According to RPBE, Ce$_{2}$CoGe(001) (#59) has an E$_{ads}$(N) from RPBE of -0.67 eV.
At the r2SCAN meta-GGA level, Ca2CuN2 (I4/mmm) shows an E$_{f}$ of -0.71 eV/atom.
At the HSE06 hybrid DFT level, NaLi$_{3}$I$_{3}$Cl (#221) shows a magnetic moment of 0.00 μ_B/atom.
According to DFT (PBEsol), ⅓ H + ⅓ I + ⅓ SH on Si(111) at −2.5% strain has an energy change upon grafting of -0.380 eV per site.
At the r2SCAN meta-GGA level, perovskite NdRhO$_{3}$ (#62) shows a mean atomic volume of 12.2 Å³ per atom. Experimentally, it has a volume of 12.01 Å³/atom (294 K, diffraction).
According to DFT (PBE), TiCd (P4/nmm) has a density of 6.94 g/cc, an energy relative to competing phases of -6 meV/atom, a cohesive energy E$_{c}$ of 3.08 eV/atom and a density of states at the Fermi energy of 0.65 per eV per atom.
According to r2SCAN+rVV10, SnGe$_{2}$O$_{6}$ (#136) has an incompressibility of 241 GPa.
According to r2SCAN+rVV10, CsNa2YCl6 (Pc) has a magnetic moment of 0.00 μ_B/atom.
According to DFT (PBE), the (111) surface of TiPt (Cmcm) has a surface energy of 1.64 J/m2.
According to r2SCAN+rVV10, Sc2GeBr2 (R-3m) has a sliding barrier ΔE$_{slide}$ of 1.21 meV/Å^2.
According to r2SCAN meta-GGA, Ba2ScInO5 (Pmc21) has a calculated minimum vertical gap between the valence and conduction bands of 2.72 eV.
According to r2SCAN meta-GGA, HAsO2 (Cmm2) has a density of 3.53 g/cc, an energy relative to competing phases of 35 meV/atom and a cohesive energy E$_{c}$ of 3.87 eV/atom.